Crystal  Space group  System  experiment  Theory  Remark  Result
YLaSi2O7  #12  C2 ordering, 67% unlike pairs  -  HSE06+BSE  doubtful  binding energy of the lowest direct exciton 0.864 eV; refractive index at 589 nm with excitons 1.817
K2CsAsO4  #121  -  -  HSE06+BSE  -  binding energy of the lowest direct exciton 1.201 eV; refractive index at 589 nm with excitons 1.725
IrLi2AgH6  #164  biaxially strained by +1% in the (0001) plane, cell otherwise fixed  -  HSE06+BSE  -  binding energy of the lowest direct exciton 0.539 eV; energy of the lowest bright exciton 3.291 eV; refractive index at 589 nm with excitons 2.170
MoZn2O5  #5  -  -  HSE06+BSE  -  binding energy of the lowest direct exciton 0.884 eV; energy of the lowest bright exciton 3.004 eV; refractive index at 589 nm with excitons 2.434
urea phase I (CH4N2O)  -  at 6 GPa  CH4N2O (P-421m) at ambient pressure: refractive index = 1.484 (at 589 nm, in the basal plane, mineralogical optical data)  G0W0+BSE  -  binding energy of the lowest direct exciton 2.064 eV; energy of the lowest bright exciton 7.202 eV; refractive index at 589 nm with excitons 1.696
KCs2HS2O8  #12  at the lattice parameters of Cs2KHSe2O8  -  G0W0+BSE  -  binding energy of the lowest direct exciton 1.482 eV; refractive index at 589 nm with excitons 1.517
MoWO6  -  free-standing 2D crystal, biaxial in-plane strain ε = -0.8%  -  HSE06+BSE  -  binding energy of the lowest direct exciton 1.077 eV; energy of the lowest bright exciton 2.537 eV
COSe  R3m  -  -  HSE06+BSE  -  binding energy of the lowest direct exciton 3.783 eV; energy of the lowest bright exciton 3.998 eV
C10H6Ga2F4N4  #12  -  -  HSE06+BSE  -  binding energy of the lowest direct exciton 1.457 eV; energy of the lowest bright exciton 3.605 eV; refractive index at 589 nm with excitons 1.797
CB4Cl6O  R3m  -  -  HSE06+BSE  -  binding energy of the lowest direct exciton 2.477 eV; energy of the lowest bright exciton 3.569 eV; refractive index at 589 nm with excitons 1.823
GaNbO4  C2/m  -  -  HSE06+BSE  -  binding energy of the lowest direct exciton 1.018 eV; energy of the lowest bright exciton 4.674 eV; refractive index at 589 nm with excitons 2.155
KO  #64  uniaxial strain ∥ [100]: -0.75%  -  HSE06+BSE  -  binding energy of the lowest direct exciton 2.596 eV; energy of the lowest bright exciton 3.177 eV
MgRb2IBr3  #71  at 3 GPa  -  G0W0+BSE  -  binding energy of the lowest direct exciton 0.782 eV; energy of the lowest bright exciton 5.845 eV; refractive index at 589 nm with excitons 1.829
CCl3F3Si  #12  -  -  HSE06+BSE  -  binding energy of the lowest direct exciton 2.800 eV; energy of the lowest bright exciton 5.379 eV; refractive index at 589 nm with excitons 1.642
C9H11NO3  P1  at 1 GPa  -  G0W0+BSE  -  binding energy of the lowest direct exciton 1.436 eV; energy of the lowest bright exciton 4.507 eV; refractive index at 589 nm with excitons 1.757
Ge2O3H2  #148  -  -  G0W0+BSE  -  binding energy of the lowest direct exciton 1.656 eV; energy of the lowest bright exciton 5.907 eV; onset of strong absorption (10 per μm) 5.729 eV; reflectance at 589 nm 6.304 %; refractive index at 589 nm 1.671